- Sr2BiNbO6 (Pmm2), on the lattice of Ba2BiNbO6: PBEsol mean nearest-neighbour (NN) spacing 2.088 Å, ⟨d_NN⟩ (Sr site, 8-fold coordination) 2.795 Å
- Lu4Fe3C6 (lutetium iron carbide) (R-3m): PBE unit cell dimension a 5.383 Å, lattice parameter c 21.00 Å
- SnHfSiO6 (P2), +1% biaxial strain in the (001) plane: PBE V/N 21 Å^3/atom
- cubic BaMoO3: LDA (VWN) N(E) within ~0.2 eV of E_F 0.383 states/eV per atom
- FeNi7 (Cmmm): EAM (force field) frequency of the lowest Γ-point optical mode (negative values denote imaginary frequencies) 124.6 cm^-1
- Cu3NbS2Te2 (Cmm2): PET-OMat-S (machine-learned potential) (remark: without LO-TO splitting) highest Γ-point phonon frequency 375 cm^-1
- ordered Sb2Se1.5Te1.5 (Pm): MACE-MPA-0+D3(BJ) (machine-learned potential) bulk modulus 24 GPa
- Mg3Zn4S3Se4 (Imm2): PBEsol calculated band-gap energy 1.8 eV
- ordered Hf0.25Zr0.25Ti0.5Se2 (C222): PBE (remark: doubtful: it includes the strain energy of another functional's geometry) enthalpy of formation -1.0 eV per atom
- gamma-silver(I) iodide: GFN1-xTB (tight binding) V/N 36 Å^3/atom; vs experiment: volume 34.31 Å³/atom (diffraction)
- Ga3AsP2O12 (C2), (001) in-plane biaxial strain of -0.8%: PBEsol V/N 13 Å^3/atom
- CsInTi2O6 (cesium indium titanium oxide) (I-42m), pressurized to 4 GPa: GLLB-SC calculated minimum direct energy gap 3.208 eV
- KBiZr2Se6 (P4/mmm): r2SCAN (remark: doubtful) N(E) within ~0.2 eV of E_F 0.062 states/eV per atom
- periclase (magnesia): PBE0@PBE calculated band-gap energy 7.3 eV; vs experiment: band gap 7.77 eV
- Ge4S5Se3, sheet, on the lattice of Sn4S5Se3: HSE06 calculated minimum direct energy gap 1.136 eV
- NaCl-type cadmium sulphide, (001) in-plane biaxial strain of +4.5%: r2SCAN energy relative to the unstrained structure 29.65 meV/atom, mean biaxial stress (tension positive) 4.838 GPa